- SiTeS (I2₁2₁2₁, #24): r2SCAN+rVV10 V/N 27.8 Å3/atom
- ZnSc₃O (Pm-3m, #221): DFT (r2SCAN) incompressibility 109 GPa
- ordered Mg₀.₂₅Cd₀.₇₅Se (I-42m, #121): r2SCAN+rVV10 magnetization M 0.00 μ_B/atom
- CuW₇Ta₂₄ (Fm-3m, #225), single copper impurity atom: DFT (r2SCAN) (remark: with the Cu on Ta) solution energy E_sol of the solute 0.65 eV, dopant solution enthalpy ΔH_sol at the solid solubility limit 0.65 eV, volume change per dopant atom -4.9 Å³
- BiSbTeSe₂ (R3m, #160): rev-vdW-DF2 calculated bandgap 0.23 eV; vs observed: BiSbTeSe2 (tetradymite solid solution, R-3m): band gap = 0.3 eV (77 K, scanning tunneling spectroscopy)
- Co₅Fe (Cmmm, #65), (131) surface, sites: 1: RPA, on RPBE's structures nitrogen adsorption energy in the random phase approximation 0.35 eV
- V₂ZrCaO₈ (I-4m2, #119), pair: Ca Zr: a learned potential, in random cells that it relaxed and DFT didn't MLIP ordering energy (MLIP-relaxed cells, no DFT relaxation) 0.0 meV/atom
- In₂Ba₃O₅Cl₂ (I4/mmm, #139): r2SCAN+rVV10 V/N 18.7 Å3/atom; vs observed: volume = 18.64 Å³/atom (diffraction)
- WMn16Rh15Si16 (Cm): DFT (r2SCAN) magnetization M 1.24 μ_B/atom
- Bi₂PbPo₂S₂ (R-3m, #166): r2SCAN+rVV10 enthalpy of formation -0.38 eV atom⁻¹
- AlCd₂CuTe₄ (I-42m, #121), (110) surface: r2SCAN+rVV10 surface energy γ 0.44 J/m²
- LiSrAl₃N₄ (strontium lithium nitridoaluminate) (P-1, #2): DFT (r2SCAN) ε_∞ (r2SCAN) 4.61